DFT results

crystal  space group  case  theory  remark  result  experimental value
La₈SiSb₅Bi₂  Ibam, no. 72  close pair  HSE06 hybrid DFT  -  average DOS within approximately ±0.4 eV of the Fermi level 0.367 states/eV per atom  -
ordered Mg₀.₅Cd₀.₅Pt₂Ga  Cmmm, no. 65  -  OFR2  -  average DOS within approximately ±0.4 eV of the Fermi level 0.268 states/eV per atom  -
pyrite IrO₂  -  cobalt incorporated on the iridium sublattice (Co_Ir), 1 in 16  BLYP  -  average DOS within approximately ±0.4 eV of the Fermi level 0.623 states/eV per atom  -
YCo₂Ge₂  Cmme, no. 67  zinc incorporated on the cobalt sublattice (Zn_Co) (5-fold site), 1 in 12  r2SCAN meta-GGA  -  average DOS within approximately ±0.4 eV of the Fermi level 0.608 states/eV per atom  -
Hf₂Ge  P-62m, no. 189  neutral germanium-site vacancy (V_Ge) (site 2 of 2), 27-atom cell  optPBE-vdW  -  average DOS within approximately ±0.4 eV of the Fermi level 0.656 states/eV per atom  -
ScCoFeGe₂  I-4m2, no. 119  nickel incorporated on the iron sublattice (Ni_Fe), 1 in 5  HISS  -  average DOS within approximately ±0.4 eV of the Fermi level 0.261 states/eV per atom  -
Hf₂Pd  Fd-3m, no. 227  neutral palladium self-interstitial (Pdᵢ), 24-atom cell  vdW-DF  -  average DOS within approximately ±0.4 eV of the Fermi level 1.035 states/eV per atom  -
Ta₆Nb  R-3, no. 148  -  r²SCAN+SOC  -  average DOS within approximately ±0.4 eV of the Fermi level 1.321 states/eV per atom  -
Au₆Zn₈Sn  R-3, no. 148  cobalt incorporated on the zinc sublattice (Co_Zn) (6-fold site), 1 in 16  BEEF-vdW  -  average DOS within approximately ±0.4 eV of the Fermi level 0.390 states/eV per atom; spin polarization around the Fermi energy -26.88 %; net spin magnetisation per cell 1.609 μ_B; largest local spin magnetic moment μ_spin 1.660 μ_B  -
Pd16Se7  I-43m  Pt substituting for Pd (6-fold site), 1 in 32  DFT (PBEsol)  -  average DOS within approximately ±0.4 eV of the Fermi level 0.575 states/eV per atom  -
Sr2Ir4AlGe3  P-4m2  neutral Ir vacancy (site 1 of 3), 30-atom cell  r²SCAN+SOC  -  average DOS within approximately ±0.4 eV of the Fermi level 0.471 states/eV per atom  -
1T-VSe₂  P-3m1, no. 164  iodine incorporated on the selenium sublattice (I_Se), 1 in 18  r²SCAN+D3(BJ)  -  average DOS within approximately ±0.4 eV of the Fermi level 0.489 states/eV per atom; spin polarization around the Fermi energy 74.64 %; net spin magnetisation per cell 10.56 μ_B; largest local spin magnetic moment μ_spin 1.547 μ_B  -
Ti  P6/mmm, no. 191  substitutional lead (Pb_Ti) (14-fold site), 1 in 36  DFT (PBEsol)  doubtful: the average over energy may be far from the value at the Fermi level itself, and can even change the other way  average DOS within approximately ±0.4 eV of the Fermi level 1.149 states/eV per atom  -
Rb₂TcCl₆  Fm-3m, no. 225  -  r2SCAN meta-GGA  -  average DOS within approximately ±0.4 eV of the Fermi level 0.869 states/eV per atom  -
V₁₂Ga₃Sn  Pmmm, no. 47  neutral antisite vanadium on the gallium sublattice (site 2 of 2), 32-atom cell  MS-B86bl  -  average DOS within approximately ±0.4 eV of the Fermi level 1.228 states/eV per atom  -
ordered Zr₀.₅Ti₁.₅C  P-3m1, no. 164  neutral zirconium-site vacancy (V_Zr), 36-atom cell  r2SCAN meta-GGA  doubtful: the average over energy may be far from the value at the Fermi level itself, and can even change the other way  average DOS within approximately ±0.4 eV of the Fermi level 0.796 states/eV per atom  -
Nb₄Cu₃  Cmmm, no. 65  platinum incorporated on the copper sublattice (Pt_Cu), 1 in 12  vdW-DF3-opt2  -  average DOS within approximately ±0.4 eV of the Fermi level 0.909 states/eV per atom  -
SnS  Amm2, no. 38  -  rVV10  -  average DOS within approximately ±0.4 eV of the Fermi level 0.060 states/eV per atom  -
BaNb₄O₆  Cmmm, no. 65  antimony incorporated on the niobium sublattice (Sb_Nb) (5-fold site), 1 in 12  DFT (PBEsol)  -  average DOS within approximately ±0.4 eV of the Fermi level 0.266 states/eV per atom  -
Ti₃InS₆  P-3m1, no. 164  chlorine incorporated on the sulfur sublattice (Cl_S) (site 1 of 3), 1 in 24  HSE06 hybrid DFT  -  average DOS within approximately ±0.4 eV of the Fermi level 0.335 states/eV per atom  -
Ag₅CuAu₂  Pmm2, no. 25  -  DFT (PBEsol)  -  average DOS within approximately ±0.4 eV of the Fermi level 0.279 states/eV per atom; mixing energy relative to Ag₅Cu₃ and Ag₅Au₃ in the Pmm2 structure -1.496 meV atom⁻¹  -
NiCr2S4  I41/amd  -  r2SCAN meta-GGA  doubtful  average DOS within approximately ±0.4 eV of the Fermi level 0.442 states/eV per atom; spin polarization around the Fermi energy 86.89 %; largest local spin magnetic moment μ_spin 2.801 μ_B  NiCr2S4 (C2/m): ordered moment 1.57 μB (for Cr, 1.8 K, powder neutron diffraction)
Ta₄W₅  I4/mmm, no. 139  -  DFT (PBEsol)  -  average DOS within approximately ±0.4 eV of the Fermi level 0.651 states/eV per atom  -
Nb₂CuSn  P4/mmm, no. 123  neutral copper-site vacancy (V_Cu), 32-atom cell  r2SCAN meta-GGA  -  average DOS within approximately ±0.4 eV of the Fermi level 0.504 states/eV per atom  -